Computed values

* O$_8$Ti$_3$Zr in C222, +0.5% [010] uniaxial strain: r²SCAN+rVV10 (remark: doubtful) directionally averaged hole effective mass (harmonic mean) 2.420 m0
* Hf4Co7Ge6 in Im-3m: PW91 electronic DOS in a window of about ±0.4 eV centered on the Fermi energy 0.481 states/eV per atom
* MgO$_2$Pb, 2D form: PBE0@PBE computed band gap 4.5 eV
* ZrTiSiGe in Pmm2: PET-OMat-S (machine-learned potential) formation enthalpy -0.5 eV per atom
* Bi2O2Se in I4/mmm, at 1.5 GPa: r²SCAN+D3(BJ) directionally averaged hole effective mass (harmonic mean) 0.519 m0 [measured: Bi2O2Se (I4/mmm) at ambient pressure: hole mass 2.41 m_e (single crystal, longitudinal, ARPES)]
* MoZn$_3$ in Pm$\bar{3}$m: DFT-PBE lowest optical phonon frequency at Γ (imaginary shown as negative) 159.4 cm⁻¹
* VCl3 in R-3, +1% biaxial strain in the (0001) plane: rVV10 (remark: not the ground state) largest local magnetic moment (spin contribution) 1.662 μB, total energy per atom referenced to zero strain 0.886 meV/atom, average in-plane stress (σ$_{xx}$ + σ$_{yy}$)/2 (tensile > 0) 0.609 GPa
* Al$_2$InN$_4$Sc in P1, ordering with P1 symmetry, 67% of pairs unlike: DFT-PBE electron effective mass m* 0.30 m0
* MoS$_4$W, 2D form, uniaxial Δa/a$_0$ = +3.2% at fixed transverse dimensions, with a the shortest lattice vector: Stillinger-Weber (force field) lowest optical phonon frequency at Γ (imaginary shown as negative) 141.2 cm⁻¹
* In$_2$SSe in R3m, +2.25% isotropic strain within the (0001) plane: PBE+D3(BJ) V/N 28 Å^3/atom
* NbRu$_2$Ti in Pmma, -2% isotropic strain within the (001) plane: PET-OMAD-S (machine-learned potential) total energy per atom referenced to zero strain 10.51 meV/atom, average in-plane stress (σ$_{xx}$ + σ$_{yy}$)/2 (tensile > 0) -5.623 GPa
* AsB$_3$In$_3$P$_5$ in P3m1, +2% [0001] uniaxial strain: MACE-MPA-0 (machine-learned potential) V/N 19 Å^3/atom
* AgAs$_2$CuS$_2$ in Pmn2$_1$, -1% [100] uniaxial strain: PBE+D3(BJ) electronic DOS in a window of about ±0.4 eV centered on the Fermi energy 0.080 states/eV per atom
* AuO$_2$ in Fmmm, under biaxial strain of +3% in the (001) plane, other dimensions fixed: r²SCAN+rVV10 electronic DOS in a window of about ±0.2 eV centered on the Fermi energy 0.800 states/eV per atom, average v$_F$ 2.447 10⁵ m/s, total energy per atom referenced to zero strain 17.48 meV/atom, average in-plane stress (σ$_{xx}$ + σ$_{yy}$)/2 (tensile > 0) 5.997 GPa
* SnTaTe$_4$ in P2/m: PBE+D3(BJ) V/N 29 Å^3/atom
* MoO$_9$W$_2$ in P$\bar{3}$m1, +3% isotropic strain within the (0001) plane: HSE06@PBE computed band gap 1.8 eV